{"compound": "MoWNbS6", "space_group": "Cm", "system": "two-dimensional (2D) nanosheet, 2 layers", "method": "DFT-PBEsol", "calculated band gap [eV]": 0.00}
{"compound": "ordered Al1.5Ga0.5O3", "space_group": "Cm", "system": "V_O^0 (site 5 of 6), 40-atom cell, from the pure elements", "method": "MACE-MPA-0 (machine-learned potential)", "formation energy [eV]": 7.12}
{"compound": "CuPt-ordered In0.5Ga0.5Sb", "method": "DFT (r2SCAN)", "volume [Å³/atom]": 32.0}
{"compound": "ordered Mg0.5Zn2.5Al2N4", "space_group": "C2", "method": "DFT (r2SCAN)", "hole mass (harmonic mean over directions) [m_e]": 1.338}
{"compound": "Fe2B", "space_group": "I4/mcm", "system": "B_Fe^0, 24-atom cell", "method": "DFT-PBEsol", "mean outward shift of the defect site's first shell of neighbours [Å]": -0.021, "largest shift of a host atom [Å]": 0.164}
{"compound": "ordered Cd0.5Zn0.5Se0.5Te0.5", "space_group": "Cm", "system": "Cd_Te^0 (site 2 of 3), 24-atom cell, from the pure elements", "method": "DFT (r2SCAN)", "formation energy [eV]": 3.02}
{"compound": "anatase TiO2", "method": "DFT (r2SCAN)", "shear modulus (Hill average) [GPa]": 61.99, "Young's modulus (Hill average) [GPa]": 168.5, "elastic constant C11 [GPa]": 364.9, "elastic constant C12 [GPa]": 158.5, "elastic constant C13 [GPa]": 153.4, "elastic constant C33 [GPa]": 210.6, "experimental value": "TiO2 (phase not stated): Young's modulus 283 GPa (298 K, isotropic average from single-crystal elastic constants); TiO2 (rutile, P42/mnm): shear modulus 111 GPa"}
{"compound": "ordered SnSi1.5Ge0.5C2", "space_group": "R3m", "system": "(11-20)-oriented surface, 5.1 Å film", "method": "DFT (r2SCAN)", "density of states within about 0.2 eV of the Fermi level [states/eV per atom]": 0.280}
{"compound": "Ag7AuZn8", "space_group": "Pm-3m", "method": "MACE-MPA-0 (machine-learned potential)", "Poisson's ratio (Hill average)": 0.401}
{"compound": "SbTe2", "space_group": "P-3m1", "system": "neutral Sb vacancy, 27-atom cell, Te-rich", "method": "WC", "remark": "doubtful: it includes the strain energy of another functional's geometry", "formation energy [eV]": 1.24}
{"compound": "AgAu4", "space_group": "Immm", "system": "(001)-oriented surface, 22.1 Å film", "method": "EAM (force field)", "surface energy [J/m2]": 1.22}
{"compound": "hexagonal WO3", "space_group": "P6/mmm", "method": "DFT (LDA)", "remark": "doubtful: it includes the strain energy of another functional's geometry", "formation energy [eV/atom]": -2.42, "experimental value": "WO3 (monoclinic, P21/c): formation enthalpy -2.184 eV/atom (298 K)"}
{"compound": "NbSSe", "space_group": "R3m", "system": "two-dimensional (2D) nanosheet, 3 layers", "method": "MS2", "calculated band gap [eV]": 0.00}
{"compound": "Al2AsBi", "space_group": "P3m1", "system": "(11-20)-oriented surface, 8.6 Å film", "method": "DFT-PBE", "surface energy [J/m2]": 0.33}
{"compound": "orthorhombic GeS", "space_group": "Pnma", "system": "two-dimensional (2D) nanosheet, 3 layers", "method": "DFT (LDA)", "electron affinity [eV]": 3.72, "experimental value": "GeS (Pnma): electron affinity 4.11 eV (photoemission ionisation energy minus band gap)"}
{"compound": "ordered LiCl0.75Br0.25", "space_group": "R-3m", "system": "(11-20)-oriented surface, 5.6 Å film", "method": "DFT-PBEsol", "calculated smallest direct gap [eV]": 4.393}
{"compound": "theta-TaN", "system": "(11-20)-oriented surface, 8.8 Å film", "method": "DFT-PBE", "work function [eV]": 4.42, "experimental value": "TaN (phase not stated): work function 4.3 eV (film, approximate, gate metal)"}
{"compound": "MoTaS2Se2", "space_group": "P3m1", "system": "V_Ta^0, 24-atom cell, from the pure elements", "method": "DFT (LDA)", "remark": "doubtful: it includes the strain energy of another functional's geometry", "formation energy [eV]": 4.59}
{"compound": "SnMn3", "space_group": "P6_3/mmc", "system": "(0001)-oriented surface, 6.4 Å film", "method": "DFT-PBE", "remark": "doubtful: it includes the strain energy of another functional's geometry", "surface energy [J/m2]": 1.74}
{"compound": "zinc-blende InP", "system": "(110)-oriented surface, 8.4 Å film", "method": "DFT (LDA)", "ionization potential [eV]": 5.42, "experimental value": "ionisation energy 5.85 eV ((110) face, photoemission)"}
{"compound": "roquesite (InCuS2)", "system": "(110)-oriented surface, 7.9 Å film", "method": "PBE+D3", "ionization potential [eV]": 5.09, "experimental value": "InCuS2 (I-42d): ionisation energy 5.05 eV"}
{"compound": "ordered ZnGa0.5Al1.5O4", "space_group": "R-3m", "method": "MACE-MPA-0+D3(BJ) (machine-learned potential)", "volume [Å³/atom]": 9.8}
{"compound": "MnVO4", "space_group": "Cmmm", "system": "(100) surface, 9.4 Å film", "method": "RPBE", "density of states within about 0.2 eV of the Fermi level [states/eV per atom]": 0.223, "spin polarisation near the Fermi level [%]": 99.28, "largest spin moment on one atom [μB]": 3.708}
{"compound": "VNb3", "space_group": "Pmma", "system": "(100)-oriented surface, 6.4 Å film", "method": "DFT-PBE", "calculated band gap [eV]": 0.00}